{"compound": "trigonal Co2Mn", "space_group": "P-3m1, trigonal", "system": "+1% uniaxial strain along [1-100]", "method": "DFT-LDA", "theoretical band gap [eV]": 0.0}
{"compound": "rutile titania", "space_group": "P4_2/mnm, tetragonal", "system": "-3% biaxial strain in the (001) plane, other dimensions held", "measured": "unstrained TiO2 (P42/mnm): band gap 2.98 eV (powder, diffuse reflectance)", "method": "GW (G0W0 from PBE)", "theoretical band gap [eV]": 3.3}